{"compound": "Mo2AsP", "space_group": "P-6m2", "system": "Mn substituting for Mo, 1 in 18", "method": "r2SCAN+rVV10", "density of electronic states g(E) within roughly 0.4 eV on either side of the Fermi level [states/eV per atom]": 0.426, "spin polarization ratio near the Fermi energy [%]": -6.51, "net spin magnetic moment per cell [μB]": 2.839, "maximum local spin moment [μB]": 3.221}
{"compound": "H6CdI2C2N2O2", "space_group": "P-1", "system": "neutral I vacancy, 30-atom cell, from the pure elements", "method": "TM", "remark": "doubtful: it includes the strain energy of another functional's geometry", "formation enthalpy [eV]": 3.0}
{"compound": "Co3Ni4Al7", "space_group": "Pm, No. 6", "system": "neutral Co vacancy (VCo) (site 2 of 3), 28-atom cell, from the pure elements", "method": "hybrid DFT (HSE06)", "remark": "doubtful: it includes the strain energy of another functional's geometry", "formation enthalpy [eV]": 0.8}
{"compound": "triclinic BiTaO4", "method": "DFT-LDA", "remark": "doubtful: it includes the strain energy of another functional's geometry", "E_form [eV atom⁻¹]": -2.6}
{"compound": "scheelite-type BaMoO4", "space_group": "I41/a", "system": "Ni substituting for Mo, 1 in 4", "method": "hybrid DFT (HSE06)", "a [Å]": 5.601, "c [Å]": 12.90, "average of the 4 shortest interatomic distances from the doping site [Å]": 1.723, "volumetric strain based on volume per atom [%]": 0.014}
{"compound": "HfZrCoAs", "system": "slab model of the (100) surface, about 10 Å thick (on the ordered crystal's own axes), with P for the outermost As", "method": "DFT (PBEsol)", "mean nearest-neighbor separation [Å]": 2.474, "vertical distance between the top and bottom atoms [Å]": 8.147, "separation between a replacement atom and the closest atom in the rest of the thin film [Å]": 2.277}
{"compound": "Cd5HgS4Se2", "space_group": "P3m1, No. 156", "system": "neutral native Se interstitial (Se_i), 36-atom cell, from the pure elements", "method": "PBEsol+D3(BJ)", "remark": "doubtful: it includes the strain energy of another functional's geometry", "formation enthalpy [eV]": 1.0}
{"compound": "Sr5Pd2In", "space_group": "Fmmm, No. 69", "system": "Ba dopant on a Sr site (BaSr) (3-fold site), 1 in 20", "method": "r2SCAN+SOC", "density of electronic states g(E) within roughly 0.4 eV on either side of the Fermi level [states/eV per atom]": 0.517}
{"compound": "NaMg2AlS4", "space_group": "I-42m", "method": "WC", "electron effective mass [m0]": 0.26}
{"compound": "PtPd9Sn2", "space_group": "P4/mmm, No. 123", "system": "Bi dopant on a Sn site (BiSn), 1 in 4", "method": "HSE03", "density of electronic states g(E) within roughly 0.4 eV on either side of the Fermi level [states/eV per atom]": 0.613}
{"compound": "Hf8Co4SnSb3", "space_group": "Cm", "method": "hybrid DFT (HSE06)", "density of electronic states g(E) within roughly 0.4 eV on either side of the Fermi level [states/eV per atom]": 0.455}
{"compound": "V7Ge", "space_group": "Pm-3", "system": "As substituting for Ge, 1 in 4", "method": "r2SCAN+SOC", "density of electronic states g(E) within roughly 0.4 eV on either side of the Fermi level [states/eV per atom]": 0.949}
{"compound": "wurtz-stannite Ag2CdSiS4", "system": "Co dopant on a Cd site (CoCd), 1 in 4", "method": "HISS", "theoretical widest DOS gap near the Fermi level EF [eV]": 2.809, "theoretical E_LUMO − E_HOMO [eV]": 2.809, "net spin magnetic moment per cell [μB]": 3, "maximum local spin moment [μB]": 2.654, "observed": "undoped Ag2CdSiS4 (Pmn21): band gap = 2.56 eV (powder, diffuse reflectance)"}
{"compound": "Ta3NbAs2P2", "space_group": "Cm, No. 8", "method": "DFT (r2SCAN)", "calculated density [g cm⁻³]": 10.59, "mean nearest-neighbor separation [Å]": 2.555, "a [Å]": 12.07, "b [Å]": 3.380, "c [Å]": 6.794, "β (conventional cell) [degrees]": 106.5}
{"compound": "Cu3NiSe4", "space_group": "P-43m", "method": "AM05", "E_form [eV atom⁻¹]": 0.0}
{"compound": "YCoGe2", "space_group": "Cmcm, No. 63", "system": "(100) face, 4.1 Å film", "method": "SG4", "density of electronic states g(E) within roughly 0.2 eV on either side of the Fermi level [states/eV per atom]": 0.691}
{"compound": "Cu2InAlTe4", "space_group": "I-42m, No. 121", "system": "Ag dopant on a Cu site (AgCu), 6.25% Ag", "method": "hybrid DFT (HSE06)", "a [Å]": 6.153, "c [Å]": 12.36, "average of the 4 shortest interatomic distances from the doping site [Å]": 2.760, "volumetric strain based on volume per atom [%]": 0.686}
{"compound": "Sr2Cu3ZnSn4", "space_group": "P-4m2, No. 115", "system": "neutral Sn vacancy (VSn) (site 1 of 3), 30-atom cell", "method": "hybrid DFT (HSE06)", "density of electronic states g(E) within roughly 0.4 eV on either side of the Fermi level [states/eV per atom]": 0.311}
{"compound": "MgGaAlSe2S2", "space_group": "C2", "method": "HLE17", "electron effective mass [m0]": 0.35}
{"compound": "LiO", "space_group": "Pnma, No. 62", "system": "(010) face, 9.8 Å film", "method": "TASK", "E_vac − E_VBM [eV]": 5.1}
{"compound": "CaMgAsO4F", "space_group": "C2/c, No. 15", "system": "P dopant on an O site (PO) (3-fold site), 6.25% P", "method": "hybrid DFT (HSE06)", "theoretical widest DOS gap near the Fermi level EF [eV]": 2.086, "theoretical E_LUMO − E_HOMO [eV]": 2.001, "net spin magnetic moment per cell [μB]": 1, "maximum local spin moment [μB]": 0.409}
{"compound": "La2PtCu3Al4", "space_group": "C222, No. 21", "system": "Pb dopant on an Al site (PbAl) (site 2 of 3), 1 in 12", "method": "MS-B86bl", "density of electronic states g(E) within roughly 0.4 eV on either side of the Fermi level [states/eV per atom]": 0.604}
{"compound": "Co2AgSn4", "space_group": "R-3m, No. 166", "system": "(10-11) face, 3.6 Å film", "method": "HISS", "remark": "doubtful: it includes the strain energy of another functional's geometry", "surface energy per unit area [J/m²]": 1.0}
{"compound": "InGa2Sb3", "space_group": "C2, No. 5", "method": "DFT (r2SCAN)", "density of electronic states g(E) within roughly 0.4 eV on either side of the Fermi level [states/eV per atom]": 0.351}